Computed values

With PET-OMAD-S (machine-learned potential), we obtain for rhombohedral Cd7 S2 Se3 Te2 in R3m, #160 a formation energy of -0.5 eV per atom. Measurements on unstrained ZnS (cubic, F-43m) find a band gap of 3.8 eV (single crystal). With LDA, we obtain for 15R-ZnS (under biaxial strain of +4.5% in the (0001) plane, other dimensions fixed) (remark: doubtful: a label or description may not fit the structure that was computed) a calculated band gap of 1.5 eV. With WC, we obtain for orthorhombic As1 K2 Li4 Sb1 in Pmm2, #25 a hole mass (harmonic mean over directions) of 0.331 m_e. Calculations on tetragonal Ge1 Ni1 Pd1 in P4/nmm, #129 with HISS yield a density of states within about 0.2 eV of the Fermi level of 0.114 states/eV per atom. With HSE06, we obtain for trigonal Al1 F4 In3 O4 in P3m1, #156 an electron effective mass of 0.35 electron masses. In the lab, LiNbO3 (R3c) shows a smallest direct gap of 4.12 eV (optical absorption). With mBJ, we obtain for ilmenite-type LiNbO3 in R-3, #148 a calculated smallest direct gap of 4.774 eV. With r²SCAN, we obtain for orthorhombic Ir3 O8 W1 in Immm, #71 a density of states within about 0.4 eV of the Fermi level of 0.349 states/eV per atom, a spin polarisation near the Fermi level of 24.06 % and a largest spin moment on one atom of 0.358 μB. Calculations on cubic Al1 Hf1 Ir1 Mg1 in F-43m, #216 with SCAN yield a volume of 16 Å³ per atom. With PBEsol on HSE06 bands + spin-orbit coupling, we obtain for Sc3AlN4 in Cmmm (remark: doubtful) an electron mobility at 300 K (mean over directions) of 698.3 cm²/(V s), an electron mobility at 300 K (in the strained plane, on average) of 585.4 cm²/(V s), an electron mobility at 300 K (normal to the strained plane) of 924.0 cm²/(V s), a hole mobility at 300 K (mean over directions) of 375.4 cm²/(V s), a hole mobility at 300 K (in the strained plane, on average) of 388.9 cm²/(V s) and a hole mobility at 300 K (normal to the strained plane) of 348.4 cm²/(V s). With HSE06, we obtain for rhombohedral N8 Sc5 Y3 in R-3m, #166 a calculated band gap of 0.9 eV. Calculations on cubic HgF2 with PBEsol yield a Poisson's ratio (Hill average) of 0.435, a longitudinal speed of sound in a polycrystal of 3.596 km/s and an elastic Debye temperature of 170.7 K. Calculations on Pb5ZnSe6 in C2/m (on the lattice of Pb5CdSe6) with LDA yield a calculated smallest direct gap of 0.770 eV. With r²SCAN+D3(BJ)-ATM, we obtain for monoclinic Li2 Na1 Nb3 O6 in Cm, #8 a calculated band gap of 1.8 eV. Calculations on tetragonal Ge1 Pb1 Si2 Sn4 in I-4, #82 with HSE06 yield a density of states within about 0.4 eV of the Fermi level of 0.028 states/eV per atom and an energy of mixing from Sn2GeSi and Sn2PbSi in the I-42d structure of 15.18 meV/atom. Calculations on orthorhombic Al3 Ga1 In1 Sb5 in Imm2, #44 with PBEsol yield a bulk modulus of 51 GPa. With optB88-vdW, we obtain for orthorhombic C1 N2 Nb2 Ta1 in Amm2, #38 (remark: doubtful: it includes the strain energy of another functional's geometry) a formation energy of -1.0 eV per atom. Calculations on orthorhombic S3 Se1 Sr4 in Cmmm, #65 with PBEsol yield a bulk modulus of 51 GPa. With MACE-MPA-0 (machine-learned potential), we obtain for orthorhombic In1 Mn3 Ti6 Tl2 in Cmmm, #65 a shear modulus (Hill average) of 28.34 GPa, a Young's modulus (Hill average) of 77.26 GPa, a highest zone-centre vibration of the computed cell of 222.4 cm⁻¹, an energy of mixing from Ti2MnIn and Ti2MnTl in the P4/mmm structure of 2.286 meV/atom, a Poisson's ratio (Hill average) of 0.363 and a longitudinal speed of sound in a polycrystal of 4.015 km/s. Calculations on LiInO2 in R-3m with v2-sregTM yield an electron effective mass of 0.33 electron masses. With HSE06, we obtain for tetragonal Ba4 Cd4 Ge3 Si1 in I4mm, #107 a lowest optical phonon at the zone centre (negative if imaginary) of 61.00 cm⁻¹. As measured, O2 Sn1 (P42/mnm) has an electronic permittivity of 4.1 (approximate value) and a refractive index of 1.997 (at 589 nm). Calculations on triclinic O2 Sn1 in P1, #1 with r²SCAN yield a mean electronic relative permittivity of 2.365 and a long-wavelength refractive index (mean over directions) of 1.538. With HSE06, we obtain for hexagonal Mo1 N2 Zn1 in P63/mmc, #194 (under biaxial strain of +1.5% in the (10-10) plane, other dimensions fixed) a calculated band gap of 0.8 eV. Calculations on tetragonal Cd1 In1 La2 in P4/mmm, #123 with HSE06 yield a density of states within about 0.2 eV of the Fermi level of 0.768 states/eV per atom and a mean Fermi velocity of 2.849 10⁵ m/s. Calculations on tetragonal Co2 Pd1 Pt1 in P4/mmm, #123 with LDA yield a density of states within about 0.4 eV of the Fermi level of 1.321 states/eV per atom, a spin polarisation near the Fermi level of -65.07 % and a largest spin moment on one atom of 1.848 μB.